Crystal; Space group; Case; Functional; Remark; Result; observed
Bi2S2Se; R-3m; -0.8% uniaxial strain along [1-100]; HSE06+D3(BJ); -; "theoretical lowest direct band-gap energy E_dir 1.204 eV; energy relative to the unstrained structure 0.375 meV atom⁻¹; tension-positive uniaxial stress -0.582 GPa"; -
C15 TaCr2; -; +2% strain along the [111] axis, no transverse cell relaxation; DFT (r2SCAN); without LO-TO splitting; highest optical phonon frequency at Γ 401 cm-1; -
monoclinic PtAl7; C2/m, No. 12; -; DFT-PBEsol; -; room-temperature resistivity 11.4 uOhm cm; -
orthorhombic Nb3Ru6InGa2; Immm, No. 71; -; r²SCAN+SOC; -; atomic volume 15.0 Å³/atom; -
cubic Ga3AlN4; P-43m, No. 215; -; DFT-PBEsol; -; theoretical electronic band gap 2.32 eV; Ga3AlN4 (alloy, P63mc): band gap 3.95 eV (film, 106 nm, 300 K, spectroscopic ellipsometry)
orthorhombic La2Fe3MoC4; C222, No. 21; -; DFT (r2SCAN); -; "mass per unit volume 7.421 g cm⁻³; ⟨d_NN⟩ 2.146 Å; a-axis lattice constant 4.965 Å; unit cell dimension b 10.69 Å; cell length c 4.971 Å; mean bond length at the Fe site for 4-fold coordination 1.961 Å"; -
orthorhombic Cs2CaSe2; Ibam, No. 72; -; PET-OMAD-S (machine-learned potential); -; atomic volume 40.5 Å³/atom; -
trigonal BaMgAg2In2; P-3m1, No. 164; -; DFT (r2SCAN); -; atomic volume 26.6 Å³/atom; -